DFT results

In experiments on KCl (Fm-3m), the Poisson's ratio is 0.29 (rocksalt), the longitudinal speed of sound is 3.93 km/s (from the elastic moduli and density), the transverse speed of sound is 2.17 km/s (from the shear modulus and density) and the Debye temperature is 235 K (calorimetric, limit T to 0 K). GGA-PBEsol gives rock-salt KCl [Fm-3m, No. 225] a Poisson's ratio (Voigt–Reuss–Hill average) of 0.273, a longitudinal sound velocity vl (polycrystalline) of 3.968 km s⁻¹, a transverse sound velocity vt of the polycrystalline aggregate of 2.219 km s⁻¹ and a Debye temperature from elastic constants of 235.4 K.
GGA-PBEsol predicts that FeSi-type RuSi has a Poisson's ratio (Voigt–Reuss–Hill average) of 0.294, a longitudinal sound velocity vl (polycrystalline) of 6.742 km s⁻¹, a transverse sound velocity vt of the polycrystalline aggregate of 3.644 km s⁻¹ and a Debye temperature from elastic constants of 516.3 K.
PET-OMAD-S (machine-learned potential) predicts that L12 ScIn₃ has a Poisson's ratio (Voigt–Reuss–Hill average) of 0.315, a longitudinal sound velocity vl (polycrystalline) of 3.657 km s⁻¹, a transverse sound velocity vt of the polycrystalline aggregate of 1.899 km s⁻¹ and a Debye temperature from elastic constants of 225.9 K.
Experiment gives NaF (Fm-3m) at ambient pressure a Poisson's ratio of 0.24. Experiment gives NaF (NaCl structure, Fm-3m) at ambient pressure a longitudinal speed of sound of 5.663 km/s (polycrystal, derived from elastic constants and density, VRH average) and a transverse speed of sound of 3.323 km/s (polycrystal, derived from elastic constants and density, VRH average). Experiment gives NaF (cubic, Fm-3m) at ambient pressure a Debye temperature of 492 K (single crystal). GGA-PBEsol predicts that rock-salt NaF (under 4.5 GPa pressure) has a Poisson's ratio (Voigt–Reuss–Hill average) of 0.270, a longitudinal sound velocity vl (polycrystalline) of 6.308 km s⁻¹, a transverse sound velocity vt of the polycrystalline aggregate of 3.539 km s⁻¹ and a Debye temperature from elastic constants of 519.7 K.
As measured, AlP (F-43m) has a Vickers hardness of 9.4 GPa (zincblende) and a Debye temperature of 687 K (300 K). GGA-PBEsol gives zinc-blende AlP a Poisson's ratio (Voigt–Reuss–Hill average) of 0.275, a Vickers hardness (empirical model) of 6.947 GPa, a longitudinal sound velocity vl (polycrystalline) of 7.931 km s⁻¹, a transverse sound velocity vt of the polycrystalline aggregate of 4.421 km s⁻¹ and a Debye temperature from elastic constants of 536.0 K.
In experiments on Li (Im-3m), the Poisson's ratio is 0.362. PET-OMAD-S (machine-learned potential) predicts that body-centered cubic Li has a Poisson's ratio (Voigt–Reuss–Hill average) of 0.387.
Experimentally, TaV2 (Fd-3m) has a Poisson's ratio of 0.375 (300 K, resonant ultrasound spectroscopy) and a Debye temperature of 295 K (polycrystal, from elastic constants, resonant ultrasound spectroscopy). GGA-PBEsol gives TaV₂ Laves phase [Fd-3m, No. 227] a Poisson's ratio (Voigt–Reuss–Hill average) of 0.410, a longitudinal sound velocity vl (polycrystalline) of 4.983 km s⁻¹, a transverse sound velocity vt of the polycrystalline aggregate of 1.944 km s⁻¹ and a Debye temperature from elastic constants of 268.5 K.
GGA-PBE gives rock-salt BaTe a Poisson's ratio (Voigt–Reuss–Hill average) of 0.258, a longitudinal sound velocity vl (polycrystalline) of 3.195 km s⁻¹, a transverse sound velocity vt of the polycrystalline aggregate of 1.825 km s⁻¹ and a Debye temperature from elastic constants of 170.7 K.
GGA-PBEsol gives antifluorite Li₂S a Poisson's ratio (Voigt–Reuss–Hill average) of 0.185, a longitudinal sound velocity vl (polycrystalline) of 7.178 km s⁻¹, a transverse sound velocity vt of the polycrystalline aggregate of 4.464 km s⁻¹ and a Debye temperature from elastic constants of 593.0 K.
Measurements on AuCu3 (Pm-3m) find a Debye temperature of 285 K (calorimetric, ordered). GGA-PBEsol predicts that L12 AuCu3 [Pm-3m] has a Poisson's ratio (Voigt–Reuss–Hill average) of 0.353, a longitudinal sound velocity vl (polycrystalline) of 4.463 km s⁻¹, a transverse sound velocity vt of the polycrystalline aggregate of 2.128 km s⁻¹ and a Debye temperature from elastic constants of 305.0 K.
When PbS (Fm-3m) is measured, the Poisson's ratio is 0.27 (295 K, Voigt-Reuss-Hill average of measured elastic constants), the longitudinal speed of sound is 3.649 km/s (295 K, Voigt-Reuss-Hill average of measured elastic constants), the transverse speed of sound is 1840 m/s (cubic, 298 K) and the Debye temperature is 228 K. GGA-PBEsol predicts that rock-salt PbS (input structure: Pmmn, No. 59) has a Poisson's ratio (Voigt–Reuss–Hill average) of 0.268, a longitudinal sound velocity vl (polycrystalline) of 3.672 km s⁻¹, a transverse sound velocity vt of the polycrystalline aggregate of 2.069 km s⁻¹ and a Debye temperature from elastic constants of 232.4 K.
Measurements on unstrained BN (cubic, F-43m) find a Poisson's ratio of 0.15. Measurements on unstrained BN (zinc blende, F-43m) find a longitudinal speed of sound of 16000 m/s, or 16 km/s (orientational average, inelastic X-ray scattering) and a transverse speed of sound of 11200 m/s, or 11.2 km/s (orientational average, inelastic X-ray scattering). Measurements on unstrained BN (zincblende, F-43m) find a Debye temperature of 1700 K. GGA-PBEsol predicts that cubic BN ((001) plane strained biaxially by -1%) has a Poisson's ratio (Voigt–Reuss–Hill average) of 0.130, a longitudinal sound velocity vl (polycrystalline) of 16.25 km s⁻¹, a transverse sound velocity vt of the polycrystalline aggregate of 10.60 km s⁻¹ and a Debye temperature from elastic constants of 1927 K.